[GAM] CeLiGe [P63/mmc] (remark: doubtful; without LO-TO splitting): highest phonon wavenumber at q = 0 (without LO–TO splitting) = 405 cm^-1
[r²SCAN+rVV10] In₂LaO₆Sc [R3̄, No. 148], +1.6% uniaxial deformation along [112̄0]: cell volume per atom = 15.1 Å^3/atom
[r²SCAN] PbSi7C8 [P-4m2]: min. optical phonon freq. at Γ (imag. as negative) = 84.31 cm^-1, average lattice thermal conductivity at 300 K = 136.8 W m⁻¹ K⁻¹, 300 K lattice thermal conductivity (LTC) transverse to the c axis = 188.1 W m⁻¹ K⁻¹, c-axis lattice thermal conductivity at 300 K = 34.44 W m⁻¹ K⁻¹, Tr(κL)/3 at 300 K with zero isotopic mass variance = 151.4 W m⁻¹ K⁻¹
[GGA-PBEsol] CsGeI₃ [R3m, No. 160]: cell volume per atom = 40.0 Å^3/atom [expt.: volume 42.79 Å³/atom (293 K, diffraction)]